Calculated properties

trigonal Cd2YSi2 (space group P-3m1) / DFT-PBEsol / theoretical density 5.681 g cm⁻³ / mean nearest-neighbour distance 2.683 Å / lattice parameter along the a axis 4.314 Å / unit-cell edge length c 6.708 Å / mean Cd-site bond distance (CN = 4) 2.664 Å
monoclinic HfY2GeO7 (space group Cm) / GW (G0W0 from PBE) / calculated VBM–CBM gap 6.11 eV
cubic TaInBa2O6 (space group Fm-3m) / HSEsol / calculated minimum vertical band gap 5.806 eV
rhombohedral AlGaSc2O6 (space group R3) / MACE-MPA-0 (machine-learned potential) / mean atomic volume 10.5 Å³/atom
rhombohedral ZrFe2PbO6 (space group R3) / DFT-PBE (remark: doubtful) / CBM effective mass 7.73 m_0
monoclinic Ni3Pt5Ge2Si6 (space group Pm) / PET-OMat-S (machine-learned potential) / mean atomic volume 14.6 Å³/atom
rock salt CaTe (space group Fm-3m) / PET-OMat-S (machine-learned potential) / mean atomic volume 32.8 Å³/atom; vs measured: volume = 31.93 Å³/atom (diffraction)
orthorhombic VCoS4 (space group Cmmm) / DFT-PBE (remark: doubtful: it includes the strain energy of another functional's geometry) / ΔEf -0.41 eV per atom
CoPd (space group C2/m), +1% biaxial strain in the (100) plane / DFT (r2SCAN) / magnetization M 1.19 Bohr magnetons per atom; vs measured: unstrained CoPd (phase not stated): saturation moment per atom = 1.16 μB
Ge3Si7 (space group Cm), -2% biaxial strain in the (100) plane / DFT-PBE / directionally averaged hole effective mass (harmonic mean) 0.182 m_0 / energy relative to the unstrained structure 10.16 meV atom⁻¹ / mean biaxial stress (tension positive) -3.874 GPa
tetragonal MgKCsTe2 (space group P-4m2) / PET-OMAD-S (machine-learned potential) / softest optical mode frequency at q = 0 (negative if unstable) 53.14 cm^-1
rhombohedral RuW (space group R-3m) / DFT-PBEsol / mean atomic volume 14.6 Å³/atom
rhombohedral ZrNb4N5 (space group R-3m) / DFT-PBEsol / ΔEf -1.36 eV per atom
cubic ZnCNi3 (space group Pm-3m) / MACE-MPA-0 (machine-learned potential) / polycrystalline longitudinal sound velocity 5.871 km/s / polycrystalline shear wave velocity 2.956 km/s / θD from elastic constants 449.4 K
monoclinic AlGaO3 (space group Cm), +1% biaxial strain in the (100) plane / DFT-PBE / lattice parameter along the a axis 12.07 Å / b-axis length 3.041 Å / unit-cell edge length c 5.851 Å / theoretical density 4.617 g cm⁻³ / mean nearest-neighbour distance 1.848 Å / d_min(O–first shell) 1.798 Å
K2CoTiO4 (space group Pmm2) / DFT-PBEsol (remark: doubtful) / electronic density of states near the Fermi level (within about 0.2 eV) 0.207 states/eV per atom / spin polarization P close to the Fermi level -8.66 % / largest local spin magnetic moment μ_spin 0.276 Bohr magnetons